stannite Cu$_{2}$GeHgS$_{4}$ (I$\bar{4}$2m), (001) biaxial strain, ε = +2% / r2SCAN / energy relative to the unstrained cell: 3.855 meV/atom / mean in-plane stress, positive in tension: 1.590 GPa
rutile-type silicon dioxide, at p = 2.5 GPa / PBEsol / volume: 8 Å³ per atom [expt.: SiO2 (P42/mnm) at ambient pressure: volume 7.79 Å³/atom (diffraction)]
LiMnS2 (C2/m) / PBEsol (remark: not the ground state) / density of states within about 0.4 eV of the Fermi level: 0.576 states/eV per atom / largest spin moment on one atom: 2.653 μB
rhombohedral Cl$_{3}$Ge$_{2}$Mg$_{2}$N$_{3}$ (R3) / PET-OMAD-S (machine-learned potential) / volume: 15 Å³ per atom
tetragonal beryllium selenate (I$\bar{4}$) / rSCAN / calculated smallest direct gap: 5.518 eV
Zr3Ti3WN7 (Cm) / MACE-MPA-0 (machine-learned potential) / lowest optical phonon at the zone centre (negative if imaginary): 26.12 cm⁻¹
orthorhombic Hf$_{2}$KO$_{6}$Y (Amm2) / PBEsol / formation energy: -3.2 eV per atom
monoclinic AsB$_{3}$O$_{6}$ (C2) / GW (G0W0 from PBE) / calculated band gap: 7.0 eV
monoclinic ordered GeS$_{0.25}$Se$_{1.75}$ (C2), ε$_{biax}$ = +1.5% in the (010) plane, all other strains zero / r2SCAN / energy relative to the unstrained cell: 2.222 meV/atom / mean in-plane stress, positive in tension: 0.828 GPa
tetragonal O$_{6}$SbSr$_{2}$Ta (I4/m) / PBE / calculated smallest direct gap: 1.891 eV
rhombohedral ordered Ga$_{0.5}$Al$_{0.5}$Sb (R3m) / WC (remark: doubtful: the gap is so narrow that the bands may be crossed or inverted) / calculated band gap: 0.1 eV
orthorhombic CrHfN$_{2}$ (Imm2) / PET-OMat-S (machine-learned potential) / volume: 11 Å³ per atom
tetragonal Al$_{6}$AsP$_{5}$ (P$\bar{4}$m2) / PBE / volume: 21 Å³ per atom
rhombohedral CNb$_{2}$Si (R$\bar{3}$m), at p = 15 GPa / PBE / density of states within about 0.2 eV of the Fermi level: 0.639 states/eV per atom / mean Fermi velocity: 4.734 10⁵ m/s
SnPb3Se4 (Cmmm), +1.5% biaxial strain in the (001) plane / PBE0 / calculated band gap: 0.0 eV
CsYV2O6 (P4/mmm) / PET-OMat-S (machine-learned potential) / elastic constant C44: 67.89 GPa / Poisson's ratio (Hill average): 0.290 / longitudinal speed of sound in a polycrystal: 6.854 km/s / transverse speed of sound in a polycrystal: 3.727 km/s / elastic Debye temperature: 536.4 K
tetragonal ordered AlP$_{0.5}$As$_{0.5}$ (P$\bar{4}$m2), in the Ga$_{2}$PAs lattice / PBE / hole mass (harmonic mean over directions): 0.278 m_e
GaS, sheet, on the lattice of GaSe / r2SCAN (remark: doubtful) / hole mass (harmonic mean over directions): 1.841 m_e
trigonal MoSe$_{3}$TeTi (P3m1) / PBE+rVV10L (remark: doubtful: it includes the strain energy of another functional's geometry) / formation energy: -0.7 eV per atom
orthorhombic Ni$_{2}$O$_{4}$Zn (Imma) / MACE-MPA-0 (machine-learned potential) (remark: doubtful) / volume: 10 Å³ per atom
hexagonal LiMgP (P$\bar{6}$2m) / PET-OMat-S (machine-learned potential) / formation energy: -0.7 eV per atom
zinc blende aluminium phosphide, (001) biaxial strain, ε = +1.6% / PBE+D3(BJ) / lowest optical phonon at the zone centre (negative if imaginary): 435.5 cm⁻¹
rhombohedral C$_{2}$TaTi (R$\bar{3}$m) / PBEsol (remark: doubtful: it includes the strain energy of another functional's geometry) / formation energy: -0.8 eV per atom
6H-zinc(II) sulfide, uniaxially strained by -4.5% along [0001], zero transverse strain / PBE (remark: without LO-TO splitting) / highest zone-center phonon frequency: 349 cm⁻¹ [expt.: unstrained ZnS (F-43m): highest zone-centre phonon 277 cm⁻¹ (Raman scattering at room temperature)]